Calculated properties

Task: estimate the AM05 result for FeSi (F-43m, #216) (remark: doubtful: it includes the strain energy of another functional's geometry).
Answer: structural energy difference relative to the P213 form 1532 meV atom⁻¹

Q: What does PET-OMat-S+D3(BJ) (machine-learned potential) give for CdZnS2 (P3m1) (+1.2% biaxial strain in the (0001) plane)?
A: The energy relative to the unstrained structure is 2.082 meV atom⁻¹ and the average in-plane stress (tensile positive) is 1.245 GPa.

Q: What does PET-OMat-S (machine-learned potential) give for γ-Ge$_3$N$_4$ (-1% biaxial strain in the (111) plane)?
A: The energy relative to the unstrained structure is 3.595 meV atom⁻¹ and the average in-plane stress (tensile positive) is -5.721 GPa.

Q: What does PBEsol give for a sheet of WS2 (+3% biaxial strain in its plane)?
A: The energy relative to the unstrained structure is 25.02 meV atom⁻¹ and the mean normal membrane stress (tension positive) is 4.101 N/m.

Task: estimate the GW (G₀W₀@PBEsol) result for antifluorite Be$_2$C (-2.25% uniaxial strain along [111], other dimensions held).
Answer: calculated minimum direct band gap 5.140 eV

Task: estimate the LDA result for Sc$_2$TaBiN$_4$ (P-6m2, #187) (+3% uniaxial strain along [1-100]).
Answer: DOS near E$_F$ (about ±0.2 eV) 0.233 states/eV per atom

Q: What does PBEsol give for Ge2Sb2Te5 (Cm)?
A: The atomic volume is 30 Å^3/atom.

Task: estimate the PBEsol result for TiO2 (P42/mnm) (on the lattice of GeO2) (remark: without LO-TO splitting).
Answer: maximum zone-center phonon frequency (no LO-TO splitting) 914 1/cm
Experimentally, unstrained TiO2 (rutile, P42/mnm) has a highest zone-centre phonon of 826 cm⁻¹ (B2g, highest Raman-active mode).

Task: estimate the LDA result for rock salt SnSe (Fm-3m, #225) (-1.5% uniaxial strain along [001]).
Answer: atomic volume 26 Å^3/atom
When unstrained SnSe (Fm-3m) is measured, the volume is 27.27 Å³/atom (diffraction).

Q: What does PBEsol give for MgWO4 (Cmcm)?
A: The v$_t$ (polycrystal) is 2.691 km s⁻¹ and the Debye temperature derived from elastic moduli is 374.9 K.

Q: What does HSE06@PBE give for PbCd$_5$Se$_6$ (P3m1, #156)?
A: The calculated electronic band gap is 1.4 eV.

Q: What does PET-OMat-S (machine-learned potential) give for PbSi$_4$C$_5$ (I-4m2, #119) (remark: without LO-TO splitting)?
A: The maximum zone-center phonon frequency (no LO-TO splitting) is 848 1/cm.

Task: estimate the SevenNet-0 (machine-learned potential) result for W3MoO12 (P4) (-2% uniaxial strain along [001]).
Answer: atomic volume 14 Å^3/atom

Task: estimate the PBE result for TiNiSi$_2$ (P4/mmm, #123).
Answer: E$_{form}$ -0.5 eV atom⁻¹

Q: What does PBEsol give for YScGaN$_3$ (P3m1, #156) (remark: doubtful: it includes the strain energy of another functional's geometry)?
A: The E$_{form}$ is -1.3 eV atom⁻¹.

Q: What does PBE give for Zr$_4$ZnGeC$_2$ (P-6m2, #187) (+2.4% uniaxial strain along [11-20])?
A: The atomic volume is 17 Å^3/atom.

Task: estimate the PBEsol result for CuCd$_4$As$_3$ (P-6m2, #187) (at 3 GPa).
Answer: lattice parameter a 4.681 Å, c lattice constant 8.559 Å, theoretical density 7.545 g/cm^3, mean nearest-neighbour distance 2.711 Å, shortest Cd–neighbor distance in the first coordination shell 2.689 Å and distance from cadmium to the furthest atom in its first coordination sphere 3.136 Å

Task: estimate the PBE result for TiTaAl4 (Amm2) (-1% biaxial strain in the (010) plane).
Answer: DOS near E$_F$ (about ±0.2 eV) 0.418 states/eV per atom, energy relative to the unstrained structure 2.384 meV atom⁻¹ and average in-plane stress (tensile positive) -2.458 GPa

Task: estimate the LDA result for tetragonal PdO.
Answer: atomic volume 12 Å^3/atom
Measurements on it find a volume of 12.23 Å³/atom (diffraction).

Q: What does rev-vdW-DF2 give for NbW$_3$S$_8$ (Pmm2, #25)?
A: The E$_{form}$ is -1.0 eV atom⁻¹.

Q: What does PBE+SOC give for cubic SrTiO$_3$ (Pm-3m, #221)?
A: The atomic volume is 12 Å^3/atom.
As measured, it has a volume of 11.85 Å³/atom (diffraction).

Q: What does revPBE+D3(BJ)+SOC give for AgHgN (P-6m2, #187)?
A: The E$_{form}$ is 1.0 eV atom⁻¹.

Q: What does r2SCAN give for antiperovskite Sc3InC (Pm-3m)?
A: The longitudinal acoustic velocity (polycrystalline average) is 6.931 km s⁻¹, the v$_t$ (polycrystal) is 4.382 km s⁻¹ and the Debye temperature derived from elastic moduli is 539.4 K.

Task: estimate the PET-OMAD-S (machine-learned potential) result for Pd$_3$Cd$_3$P$_2$ (Pm, #6).
Answer: atomic volume 17 Å^3/atom